Calculated properties

PET-OMat-S+D3(BJ) (machine-learned potential) run on zinc-blende ZnS in F-43m, No. 216, under biaxial strain of +1.2% in the (001) plane finished: cell volume per atom = 19.6 Å^3/atom; vs expt.: unstrained ZnS (F-43m): volume = 20.51 Å³/atom (diffraction)
Tersoff (force field) run on GeSi2 in Imma, No. 74 finished: cell volume per atom = 20.8 Å^3/atom
PBEsol run on Hf5ZrN6 (hafnium zirconium nitride) in P2/m, No. 10, -0.5% strain applied along the [010] axis finished: cell volume per atom = 11.4 Å^3/atom
MACE-MPA-0 (machine-learned potential) run on tungsten monocarbide in P63mc, No. 186, under biaxial strain of +2.4% in the (0001) plane finished: cell volume per atom = 12.4 Å^3/atom; vs expt.: unstrained WC (P-6m2): volume = 10.38 Å³/atom (diffraction)
r2SCAN run on ThB12 in Fm-3m, +2.4% biaxial strain in the (111) plane finished: cell volume per atom = 8.8 Å^3/atom
PBEsol run on TaNbO5 (tantalum niobium oxide) in Pmn21, No. 31, +3% strain applied along the [001] axis finished: cell volume per atom = 14.0 Å^3/atom
LDA run on intermetallic CsRb3Au4 in P4/mmm, No. 123, ordered P4/mmm structure with 33% unlike-atom pairs finished: cell volume per atom = 30.7 Å^3/atom
r2SCAN run on GaAl3N4 (gallium aluminum nitride) in P-43m, No. 215, under biaxial strain of +2% in the (001) plane finished: cell volume per atom = 10.8 Å^3/atom